Calculated properties

As measured, GaP (F-43m) has a shear modulus of 55.3 GPa (isotropic average of measured elastic constants), a Young's modulus of 140 GPa, a C11 of 140.5 GPa (cubic), a C12 of 62.5 GPa (cubic, single crystal) and a C44 of 70.5 GPa (cubic, single crystal).
Task: estimate the TPSS result for zinc-blende gallium(III) phosphide [No. 216].
Answer: shear modulus (VRH average) 52.71 GPa, Hill-averaged Young's modulus 129.4 GPa, stiffness matrix element C11 127.8 GPa, stiffness matrix element C12 55.05 GPa and stiffness matrix element C44 67.57 GPa

Task: estimate the DFT-LDA result for orthorhombic ordered Hf0.25Ti0.75NCl [No. 35].
Answer: effective mass of electrons 0.40 mₑ

Q: What does DFT (PBE) give for trigonal Cd3HgZn2Se6 [No. 156] (biaxially strained by +1.5% in the (0001) plane)?
A: The atomic volume is 28 Å³/atom.

Task: estimate the LDA+U result for HfTi3O8 [C2/m].
Answer: calculated direct gap Eg,dir 1.853 eV

Task: estimate the PW91 result for tetragonal Sr2Cu3O4I2 [No. 139] (remark: doubtful).
Answer: total magnetic moment per atom 0.0 μ_B/atom

Q: What does DFT-LDA give for KBiHf2O6 [P4/mmm] (remark: doubtful)?
A: The directionally averaged hole effective mass (harmonic mean) is 1.736 mₑ.

Q: What does DFT (PBEsol) give for NaLaFeTaO6 [F-43m] (remark: doubtful)?
A: The atomic volume is 12 Å³/atom.

Q: What does r2SCAN meta-GGA give for orthorhombic Nb2CuAl [No. 47] (biaxially strained by +0.5% in the (001) plane)?
A: The cell parameter a is 2.845 Å, the b lattice parameter is 4.038 Å, the cell length c is 5.513 Å, the density is 7.246 g/cm^3, the mean nearest-neighbor separation is 2.737 Å and the shortest center-to-vertex distance in the Al coordination polyhedron is 2.757 Å.